First-principles data

GLLB-SC gives a nanosheet of W2SSe3 (space group C2/m) (1-layer) a computed energy gap of 2.3 eV.
HSE06@PBE predicts that a nanosheet of monoclinic indium monoselenide (2-layer stack) has a computed energy gap of 2.1 eV. Experiment gives InSe (R3m) a band gap of 1.47 eV (nanostructure, 5 layers, 300 K, Photoluminescence).
HSE06@PBE gives the (11-20) surface of ZnSiN2 (zinc silicon nitride) (space group P3m1) (4.6 Å thin film) a computed energy gap of 2.5 eV.
DFT-PBEsol predicts that LaB2C2 (space group P4/mbm) has a computed energy gap of 0.0 eV.